Computed values

crystal	space group	system	theory	remark	volume [Å³/atom]	observed
MgMn₄S₆	No. 148	(0001) plane strained biaxially by -2.4%	PET-OMat-S (machine-learned potential)	-	16.8	-
BN	No. 187	(0001) plane strained biaxially by -1.5%	GFN1-xTB (tight binding)	-	9.0	unstrained BN (F-43m): volume = 5.91 Å³/atom (diffraction)
spinel Co₂O₄Si	-	-	SevenNet-l3i5 (machine-learned potential)	-	9.9	Co2O4Si (Pnma): volume = 10.57 Å³/atom (diffraction)
HfVAlC	P-6m2	P3m1 order with 0% unlike pairs	GGA-PBE	-	14.5	-
LaMoO₆RbSr	No. 216	-	LDA	-	15.0	-
pyrophanite (MnTiO3)	R-3	-1% uniaxial strain along [0001]	MACE-MPA-0 (machine-learned potential)	-	11.4	unstrained MnTiO3 (R-3): volume = 10.89 Å³/atom (diffraction)
Au5Sn	R32	-	PET-OMAD-S (machine-learned potential)	-	17.8	volume = 17.88 Å³/atom (diffraction)
CdHgSTe	P3m1	+0.5% uniaxial strain along [0001]	PBE+D3(BJ)	-	30.1	-
AlInSb₂	No. 156	-	r2SCAN+D4	-	31.9	-
AlBaGaTe₄	No. 23	-	LDA	-	33.0	-
C₂MoTaV	No. 160	uniaxial strain ε = +4.5% along [11̄00]	r²SCAN	-	11.7	-
MnV	No. 221	-	CHGNet 0.3.0 (machine-learned potential)	-	11.9	volume = 12.19 Å³/atom (diffraction)
Ca2ZnF6	Immm	-	GGA-PBEsol	-	12.3	-
GeSi₈Sn	No. 160	(0001) plane strained biaxially by +1.5%	GGA-PBE	-	22.6	-
MoNbTe₄	No. 187	uniaxial strain ε = -4.5% along [112̄0]	rVV10	-	27.0	-
GeO₈Si₂Sn	No. 47	-	GGA-PBEsol	-	9.4	-
K₂NbO₆Ta	No. 225	-	r²SCAN	-	12.7	-
MoS₄Sn	No. 187	-	LDA	-	18.8	-
ScAg2	I4/mmm	+1.5% uniaxial strain along [110]	WC	-	18.2	-
GaInO3	R-3	-	GGA-PBEsol	-	11.2	GaInO3 (P63/mmc): volume = 11.42 Å³/atom (diffraction)
C1b AuMnSb	-	-	GGA-PBE	not the ground state	22.4	volume = 21.58 Å³/atom (diffraction)
TiTaNbN3	C2	-	PET-MAD-S 1.6 (machine-learned potential)	-	10.3	-
CdMnSeTe	I-4m2	-	GGA-PBE	not the ground state	30.7	-
NaCl-type SbSn	-	uniaxial strain ε = -2% along [111]	MACE-MPA-0 (machine-learned potential)	-	29.2	unstrained SbSn (Fm-3m): volume = 28.79 Å³/atom (diffraction)